Simulation summary

Within PBE, Li<sub>3</sub>Sb (lithium antimonide) (space group Fm-3m) is found to have a cell volume per atom of 17.7 Å³/atom. Measurements on it find a volume of 17.64 Å³/atom (diffraction).
OsAl (space group Pm-3m) was studied in rSCAN, where its cell volume per atom equals 13.5 Å³/atom.